rutile germanium dioxide (P42/mnm) was studied in PET-OMAD-S (machine-learned potential), where its bulk modulus equals 228 GPa. As measured, it has a bulk modulus of 265 GPa (rutile).
Within DFT-PBEsol, Zn2MgS2Se (I-4m2) is found to have a hole eff. mass (directional harmonic avg.) of 0.409 m0, a Hill shear modulus of 26.06 GPa, an aggregate Young's modulus Y (VRH) of 69.19 GPa, an elastic modulus C11 of 111.6 GPa and an elastic modulus C12 of 33.42 GPa.
Within DFT-PBEsol, AlScN2 (P4/nmm) (biaxially strained by +2.4% in the (001) plane, cell otherwise fixed) is found to have a calculated lowest direct bandgap of 0.221 eV.
Within DFT-PBE, Al5Mg3 (Amm2) is found to have an atomic volume of 18.6 Å³/atom.
MoW2RuC4 (Pmm2) (in the unit cell of TaW2MoC4) was studied in DFT-PBEsol, where its electron-phonon coupling constant λ equals 0.398 and its mean free path of electrons at 300 K equals 5.882 nm.
Zn2HgS3 (P3m1) was studied in DFT-PBEsol, where its a equals 3.893 angstrom, its c lattice constant equals 9.678 angstrom, its D_calc equals 5.588 g/cm^3 and its ⟨d_NN⟩ equals 2.351 angstrom.
Mo2SbP (P-6m2) was studied in DFT (LDA), where its atomic volume equals 16.3 Å³/atom.
D022-Ga3Ti (+0.5% (001) biaxial strain) was studied in SevenNet-l3i5 (machine-learned potential), where its atomic volume equals 16.0 Å³/atom. When unstrained Ga3Ti (I4/mmm) is measured, the volume is 15.75 Å³/atom (diffraction).